{"formula": "Mn2TeO6", "sg": "P42/mnm", "xc": "r2SCAN", "volume [Å³/atom]": 10.8}
{"formula": "RaNi2Zn", "sg": "#51", "xc": "r2SCAN", "volume [Å³/atom]": 21.7}
{"formula": "Sr7Au3", "sg": "P63mc", "xc": "r2SCAN+rVV10", "volume [Å³/atom]": 37.7, "measured": "volume = 38.00 Å³/atom (diffraction)"}
{"formula": "LaZn8Ti7F48", "sg": "#148", "xc": "r2SCAN0", "volume [Å³/atom]": 13.4}
{"formula": "FeCoSi", "sg": "#164", "xc": "r2SCAN", "volume [Å³/atom]": 10.7}
{"formula": "Ba7VW8O32", "sg": "#1", "xc": "B3LYP", "volume [Å³/atom]": 17.1}
{"formula": "Sc4GeS3", "sg": "#139", "xc": "r2SCAN", "volume [Å³/atom]": 18.5}
{"formula": "Cs4OsO4", "sg": "#12", "xc": "r2SCAN", "volume [Å³/atom]": 24.9}